DFT results

- Zr4VN4 in I4/m, (110) surface, 9.8 Å film: DFT-r2SCAN density of states within about 0.2 eV of the Fermi level 0.404 states/eV per atom
- CoRhF6 in R-3: CHGNet 0.3.0 (machine-learned potential) (remark: without LO-TO splitting) highest zone-center phonon 427 cm-1
- Pt3TiTeSe7 in Cm: r2SCAN+D3(BJ) density of states within about 0.4 eV of the Fermi level 0.185 states/eV per atom
- Mn2CrGeN in I4/mcm: MACE-MPA-0 (machine-learned potential) (remark: doubtful) lowest optical phonon at the zone centre (negative if imaginary) 58.85 cm⁻¹
- HfPtNi4 in F-43m, Au_Pt defect, 1 in 4: DFT-PBEsol density of states within about 0.4 eV of the Fermi level 1.084 states/eV per atom
- GaBAs2 in P3m1, V_Ga[0] defect (site 1 of 3), 48-atom cell: BEEF-vdW computed gap between filled and empty levels 0.000 eV
- lithium metaplumbate in C2/c: DFT-r2SCAN formation energy -1.6 eV/atom
- MgZn3S3Te in Pm, Li_Zn defect (site 3 of 3), 16.7% Li: r2SCAN+D3(BJ) (remark: doubtful: the k-mesh, or the interpolation on it, may be too coarse) net spin moment of the cell 0.500 μB, largest spin moment on one atom 0.133 μB
- 4H-SnS2 in P63mc, Hf substituting for Sn, 25% Hf: r2SCAN+rVV10 computed widest gap near the Fermi level 1.451 eV, computed gap between filled and empty levels 1.451 eV [experiment: undoped SnS2 (4-layer polytype, P63mc): band gap 2.22 eV (optical absorption)]
- Sn2Si5 in C2/m: DFT-PBEsol (remark: without LO-TO splitting) highest zone-center phonon 473 cm-1
- Ga2PAs in P21/m: WC formation energy -0.2 eV/atom
- TaPtSe2Te2 in Pm, two-dimensional crystal, 2 layers: optB88-vdW (remark: doubtful) work function 4.5 eV